Benchmark for Pr4Mn2As5 (P-3m1)

### Lattice constant c
| source | value | notes |
|---|---|---|
| GGA-PBE | 17.54 Å | calculated |
| lab | 17.403 Å | powder X-ray diffraction |
| lab | 17.427 Å | single crystal, 295 K, single-crystal X-ray diffraction |

### Lattice constant a
| source | value | notes |
|---|---|---|
| GGA-PBE | 4.257 Å | calculated |
| lab | 4.253 Å | single crystal, 295 K, single-crystal X-ray diffraction |